Calculated properties

- orthorhombic CrCoB (No. 69), point defect Va_B^{0}, 36 atoms/cell: DFT (r2SCAN) (remark: doubtful) density of states within about 0.4 eV of the Fermi energy 0.693 states/eV per atom, near-E_F spin polarization -12.55 %, net spin magnetization integrated over the cell 17.61 μ_B, maximum local spin moment 1.527 μ_B
- orthorhombic Pb3SnSe4 (No. 31), point defect Sn_Se^{0} (site 2 of 3), vs. pure elements, 32 atoms/cell: MACE-MPA-0 (machine-learned potential) ΔE_f 1.98 eV
- rhombohedral Sc2Hf2Zr (No. 166), point defect Hf_i^{0}, vs. pure elements, 35 atoms/cell: DFT (r2SCAN) (remark: doubtful: a label or description may not fit the structure that was computed) ΔE_f 2.41 eV
- monoclinic HfTe5 (No. 8), freestanding sheet, 2L: r2SCAN+D3(BJ) (remark: doubtful) electron affinity 4.36 eV
- monoclinic Ba2SrIn2AsP3 (No. 8): hybrid DFT (HSE06) crystallographic density D_x 4.888 g/cm³, average nearest-neighbor distance ⟨d_NN⟩ 2.789 Å, lattice parameter a 16.46 Å, lattice parameter b 4.265 Å, c lattice constant 7.775 Å, β (conventional cell) 109.0 degrees
- rhombohedral Zr2IrCo (No. 166), point defect Va_Ir^{0}, vs. pure elements, 32 atoms/cell: DFT (r2SCAN) ΔE_f 2.82 eV
- monoclinic Ag2SiTe3(010) (No. 14), slab thickness = 10.9 Å: optB88-vdW computed lowest direct band-gap energy E_dir 0.932 eV
- monoclinic BaRu2O8(110) (No. 12), slab thickness = 4.7 Å: hybrid DFT (HSE06) VBM depth below vacuum 7.04 eV
- Sc4PtNi2Au (R-3m), (11-20) surface, 6.8 Å film: PET-OMat-S (machine-learned potential) E_surf 1.14 J/m2
- Hf4NiSn (P4/mcc): optB86b-vdW (remark: doubtful: it includes the strain energy of another functional's geometry) formation energy -0.30 eV atom⁻¹
- orthorhombic TaWMo2Se8 (No. 44): r2SCAN+D3(BJ)+SOC density of states within about 0.4 eV of the Fermi energy 0.239 states/eV per atom
- rhombohedral CoNi3(11-20) (No. 166), slab thickness = 6.1 Å: DFT (PBEsol) density of states within about 0.2 eV of the Fermi energy 1.448 states/eV per atom, near-E_F spin polarization -75.40 %, maximum local spin moment 1.930 μ_B
- tetragonal Ti5In4Ga(101) (No. 123), slab thickness = 11.6 Å: DFT (PBEsol) work function 3.75 eV
- tetragonal Cs2AgBiCl6(100) (No. 87), slab thickness = 11.3 Å: hybrid DFT (HSE06) VBM depth below vacuum 6.39 eV; vs experimental value: Cs2AgBiCl6 (Fm-3m): ionisation energy 6 eV (film, UPS)
- AlSb, point defect Br_Sb, substituted fraction x = 1/16: DFT (r2SCAN) substitution energy E_sub 2.05 eV
- orthorhombic TaTi3Ru4Ni4Pt4 (No. 71): vdW-DF2 (remark: doubtful: it includes the strain energy of another functional's geometry) formation energy -0.42 eV atom⁻¹
- tetragonal CoPt2(110) (No. 141), slab thickness = 8.0 Å: DFT (r2SCAN) E_surf 2.11 J/m2
- VCr4Al (P4/mmm): DFT (PBEsol) total magnetic moment per atom 0.24 Bohr magnetons per atom
- tetragonal YTiIr2Al (No. 119): MACE-MPA-0 (machine-learned potential) lowest zone-center optical phonon frequency (negative if imaginary) 95.18 1/cm
- tetragonal TaNbSi2P2 (No. 99): DFT (r2SCAN) density of states within about 0.4 eV of the Fermi energy 0.214 states/eV per atom
- orthorhombic YMnGe (No. 62), point defect Va_Mn^{0}, vs. pure elements, 24 atoms/cell: DFT (PBEsol) ΔE_f 0.72 eV
- RuB, (11-20) film, about 7 Å thick: DFT (LDA) density of states within about 0.2 eV of the Fermi energy 0.580 states/eV per atom
- monoclinic Sr4GaBi(110) (No. 15), slab thickness = 15.1 Å: hybrid DFT (HSE06) (remark: doubtful: a label or description may not fit the structure that was computed) work function 2.48 eV
- orthorhombic VFe2Pd6(010) (No. 69), slab thickness = 11.2 Å: MS0 (remark: doubtful) density of states within about 0.2 eV of the Fermi energy 0.587 states/eV per atom, near-E_F spin polarization -45.95 %, maximum local spin moment 3.284 μ_B
- orthorhombic PbClBr(010) (No. 62), slab thickness = 9.1 Å: DFT (r2SCAN) average nearest-neighbor distance ⟨d_NN⟩ 2.808 Å, height difference between the highest and lowest nuclei in the film 7.865 Å, smallest interatomic separation 2.698 Å
- tetragonal TiHfCN(110) (No. 123), slab thickness = 4.4 Å: BLYP (remark: doubtful: it includes the strain energy of another functional's geometry) E_surf 1.23 J/m2
- monoclinic Mg3HfTi2N6 (No. 12): LAK directionally averaged hole effective mass (harmonic mean) 0.459 m_e
- cubic RhZn7 (No. 225), point defect Ir_Rh, substituted fraction x = 1/4: DFT (LDA) substitution energy E_sub 0.54 eV
- tetragonal MgY3Ir2(110) (No. 123), slab thickness = 9.8 Å: DFT (PBEsol) density of states within about 0.2 eV of the Fermi energy 0.709 states/eV per atom
- In8N3As5 (I-4m2), Sb substituting for As (site 2 of 2), 1 in 10: DFT (r2SCAN) density of states within about 0.4 eV of the Fermi energy 0.204 states/eV per atom
- rhombohedral SrPdF6(11-20) (No. 166), slab thickness = 3.6 Å: optB88-vdW electron affinity 6.00 eV
- triclinic Mn10FeOs (No. 1): vdW-DF-cx computed band-gap energy 0.00 eV